Within PBE, TiW4 (space group C2/m) (-2.25% uniaxial strain along [010]) is found to have a longest center-to-vertex distance in the Ti coordination polyhedron of 2.799 Å and a strain averaged over the two transverse directions of 0.750 %.
Within PBEsol, Pb$_{2}$NbSnO$_{6}$ (space group I4/m) (remark: doubtful: two programs disagree under PBEsol) is found to have an average volume per atom of 13.7 A^3/atom.
vacancy-ordered double perovskite Rb$_{2}$PtI$_{6}$ (-1.5% biaxial strain in the (001) plane) was studied in PET-MAD-S 1.6+D3(BJ) (machine-learned potential) (remark: without LO-TO splitting), where its top zone-centre optical mode equals 187 cm-1.
TaNiSi$_{2}$ (space group Pmn2$_{1}$) was studied in PET-OMat-S (machine-learned potential), where its minimum optical phonon frequency ω$_{min}$ at the Γ point (imaginary modes negative) equals 91.04 cm-1.
Within PET-OMat-S (machine-learned potential), HfTi$_{5}$O$_{6}$ (space group P-6) is found to have an elastic stiffness c44 of 163.2 GPa, a Poisson's ratio (Voigt–Reuss–Hill average) of 0.228, a longitudinal sound speed in the polycrystalline material of 7.865 km s⁻¹, a transverse sound velocity v$_{t}$ of the polycrystalline aggregate of 4.667 km s⁻¹ and a θ$_{D}$^el of 694.5 K.
Ag$_{3}$Co$_{3}$Sn$_{2}$ (space group R-3m) was studied in PBE, where its average volume per atom equals 16.1 A^3/atom.
FeCoNi (space group P2/m) (-0.8% uniaxial strain along [001]) was studied in PBE, where its longest center-to-vertex distance in the Fe coordination polyhedron equals 2.564 Å and its strain averaged over the two transverse directions equals 0.191 %.
Within RPBE, Ge$_{2}$BiGa$_{3}$S$_{8}$ (space group C222) is found to have an electronic DOS in a window of about ±0.4 eV centered on the Fermi energy of 0.180 states/eV per atom.
Zr$_{3}$Ge$_{3}$N$_{8}$ (space group R3) was studied in PBE, where its electron band mass equals 0.36 m_0.
Within PBE+D3(BJ), SbVC2 (space group P63mc) is found to have a formation energy of 0.78 eV/atom.
Within MACE-MPA-0 (machine-learned potential), YCuOS (space group Pmm2) (+0.8% biaxial strain in the (001) plane) is found to have a minimum optical phonon frequency ω$_{min}$ at the Γ point (imaginary modes negative) of 93.15 cm-1.
CdZnO2 (space group P4/mmm) was studied in MACE-MPA-0 (machine-learned potential) (remark: without LO-TO splitting), where its top zone-centre optical mode equals 452 cm-1.
Within HSE06@PBE, GaSbCl$_{3}$I$_{3}$ (space group P3) is found to have a calculated energy gap of 2.54 eV.
Within AM05, Al (at 1.5 GPa) is found to have an electronic DOS in a window of about ±0.2 eV centered on the Fermi energy of 0.373 states/eV per atom and an average Fermi velocity of 14.74 10⁵ m/s.
InGaBiI (space group P6$_{3}$mc) was studied in PBEsol, where its average volume per atom equals 35.4 A^3/atom.
Within HSE06@PBE, alpha-cristobalite SiO$_{2}$ is found to have a calculated energy gap of 7.33 eV. Experiment gives SiO2 (P3221) an optical gap of 8.5 eV (the onset of absorption, not the exciton's peak, at 80 K, by optical absorption, on a single crystal).
Within PBE, zinc-blende ZrC (space group F-43m) is found to have a G$_{VRH}$ of 36.91 GPa, an E$_{VRH}$ of 102.2 GPa, an elastic stiffness c11 of 175.2 GPa, an elastic stiffness c12 of 132.6 GPa and an elastic stiffness c44 of 53.34 GPa. When ZrC (cubic, Fm-3m) is measured, the shear modulus is 170 GPa (293 K, polycrystal average from single-crystal data) and the Young's modulus is 382 GPa (293 K).
Within r2SCAN, Cd2SeTe (space group P-6m2) is found to have an electronic DOS in a window of about ±0.2 eV centered on the Fermi energy of 0.091 states/eV per atom.
elpasolite-type Cs$_{2}$AgInF$_{6}$ was studied in PBEsol, where its average volume per atom equals 18.3 A^3/atom.
Within PBEsol, LiPtGa2 (space group Fm-3m) (remark: without LO-TO splitting) is found to have a top zone-centre optical mode of 357 cm-1.
Ca$_{2}$HgB$_{2}$O$_{6}$ (space group R-3m) was studied in r2SCAN, where its calculated energy gap equals 1.68 eV.
Mo$_{2}$SSe$_{2}$Te (space group Cm) was studied in PBE+D3(BJ) (remark: doubtful), where its electron band mass equals 0.67 m_0.
A 2D slab of In$_{4}$Ga$_{2}$Se$_{5}$S (-1.5% biaxial strain in its plane) was studied in PBE+D3, where its calculated energy gap equals 2.08 eV.
Within PBEsol, GeZr$_{2}$O$_{6}$ (space group C2) is found to have a crystal density of 3.786 g/cc, an average nearest-neighbor distance ⟨d$_{NN}$⟩ of 1.834 Å, a lattice parameter along the a axis of 9.435 Å, a lattice constant b of 6.165 Å, a lattice constant c of 5.550 Å and an interaxial angle β in the conventional cell of 107.5 °.